{"formula": "purple plague (AuAl2)", "sg": "No. 225", "case": "under uniaxial strain of -1.5% in the [001] direction", "xc": "PET-OMat-S (machine-learned potential)", "lowest zone-centre optic mode frequency (negative when imaginary) [cm^-1]": 198.1}
{"formula": "hydrogen", "sg": "No. 194", "xc": "rev-vdW-DF2", "remark": "doubtful", "a-axis length [Å]": 3.361, "unit-cell edge length c [Å]": 5.069}
{"formula": "Co6 Fe6 Ni1 Pt1", "sg": "No. 99", "case": "ε_biax = +0.5% in the (100) plane", "xc": "PET-OMat-S (machine-learned potential)", "energy relative to the unstrained structure [meV atom⁻¹]": 0.236, "mean in-plane stress (negative in compression) [GPa]": 0.668}
{"formula": "TiSiC2", "sg": "P3m1", "case": "-1.5% biaxial strain in the (11-20) plane", "xc": "PBEsol", "orientationally averaged effective hole mass (harmonic average) [m_0]": 0.615, "energy relative to the unstrained structure [meV atom⁻¹]": 6.489, "mean in-plane stress (negative in compression) [GPa]": -5.500}
{"formula": "Al1 In1 N2", "sg": "No. 141", "case": "at 9 GPa", "xc": "PBE", "calculated lowest direct bandgap [eV]": 2.344, "observed": "Al0.5In0.5N (alloy, wurtzite, P63mc): optical gap = 2.56 eV (film, sputtered on sapphire, degenerate n-type 10^20-10^21 cm-3, Burstein-Moss shifted)"}
{"formula": "N2 Nb1 V1", "sg": "No. 156", "xc": "WC", "near-Fermi-level density of states (DOS, window half-width ≈ 0.2 eV) [states/eV per atom]": 0.558, "mean magnitude of the group velocity on the Fermi surface [10⁵ m/s]": 2.644}
{"formula": "Al1 Fe1 O6 Sc2", "sg": "No. 12", "xc": "LAK", "remark": "doubtful", "net spin moment [Bohr magnetons per atom]": 0.5}
{"formula": "Mo1 Se1 Te3 W1", "sg": "No. 156", "case": "ε_biax = +1.2% in the (0001) plane", "xc": "rev-vdW-DF2", "energy relative to the unstrained structure [meV atom⁻¹]": 3.179, "mean in-plane stress (negative in compression) [GPa]": 1.872}
{"formula": "Ag1 Be4 Zn1", "sg": "No. 216", "xc": "PET-OMat-S (machine-learned potential)", "bulk modulus [GPa]": 120}
{"formula": "HfOs", "sg": "Pm-3m", "case": "+1% biaxial strain in the (111) plane", "xc": "PBE", "volume per atom [Å^3/atom]": 17, "observed": "unstrained HfOs (Pm-3m): volume = 16.99 Å³/atom (diffraction)"}
{"formula": "Ga1 In1 Se1 Te1", "case": "free-standing 2D crystal", "xc": "PBEsol", "remark": "doubtful", "E_vac − E_CBM [eV]": 4.7}
{"formula": "NbMoN2", "sg": "P-3m1", "xc": "LDA", "volume per atom [Å^3/atom]": 10}
{"formula": "C3 Hf1 Nb1 Ta1", "sg": "No. 107", "xc": "SevenNet-l3i5 (machine-learned potential)", "bulk modulus [GPa]": 279}
{"formula": "zirconium diselenide", "sg": "No. 137", "xc": "HSE06@PBE", "calculated E_gap [eV]": 1.2, "observed": "ZrSe2 (1T, P-3m1): band gap = 1.1 eV"}
{"formula": "Au3 Pd1 Sn1", "sg": "No. 156", "xc": "r²SCAN", "enthalpy of formation [eV per atom]": -0.1}
{"formula": "manganese(II) oxide", "sg": "No. 166", "case": "ε_biax = -3% in the (0001) plane", "xc": "PBE", "a-axis length [Å]": 3.089, "unit-cell edge length c [Å]": 7.698, "ρ [g/cm^3]": 5.555, "mean nearest-neighbor separation [Å]": 2.197, "shortest center-to-vertex distance in the Mn coordination polyhedron [Å]": 2.197, "largest Mn–ligand distance in the first coordination shell [Å]": 2.197, "observed": "unstrained MnO (Fm-3m): density = 5.4 g/cm³ (298 K); unstrained MnO (NaCl type, rhombohedrally distorted, R-3m): a = 4.45 Å"}
{"formula": "Ge5 S3 Se7", "sg": "No. 156", "case": "lattice parameters set to Sn5S3Se7 values", "xc": "rev-vdW-DF2", "near-Fermi-level density of states (DOS, window half-width ≈ 0.4 eV) [states/eV per atom]": 0.446}
{"formula": "C2 Ca1 Hg1 O6", "sg": "No. 148", "xc": "r²SCAN", "ρ [g/cm^3]": 4.845, "mean nearest-neighbor separation [Å]": 1.507, "a-axis length [Å]": 5.060, "unit-cell edge length c [Å]": 16.73, "mean Hg-site bond distance (CN = 6) [Å]": 2.395}
{"formula": "Hf1 Si1 W1", "sg": "No. 46", "xc": "PBEsol", "enthalpy of formation [eV per atom]": -0.5}
{"formula": "Co3 Ru3 Ta2", "sg": "No. 47", "xc": "PBE", "near-Fermi-level density of states (DOS, window half-width ≈ 0.2 eV) [states/eV per atom]": 1.110}
{"formula": "Nb2 O8 Ti1 V1", "sg": "No. 8", "case": "ε_biax = -1.6% in the (001) plane", "xc": "MACE-MPA-0 (machine-learned potential)", "energy relative to the unstrained structure [meV atom⁻¹]": 5.471, "mean in-plane stress (negative in compression) [GPa]": -4.138}
{"formula": "PbBiFeTiO6", "sg": "Imm2", "case": "-0.5% biaxial strain in the (100) plane", "xc": "r²SCAN", "CBM effective mass [m_0]": 1.59}
{"formula": "Ba2 O6 Sn1 Ta1", "sg": "No. 123", "xc": "SevenNet-l3i5 (machine-learned potential)", "volume per atom [Å^3/atom]": 15}
{"formula": "Ag1 Cl2 Na1", "sg": "No. 166", "xc": "PBEsol", "remark": "doubtful: it includes the strain energy of another functional's geometry", "E − E(P3m1 ordering) [meV atom⁻¹]": 2.610}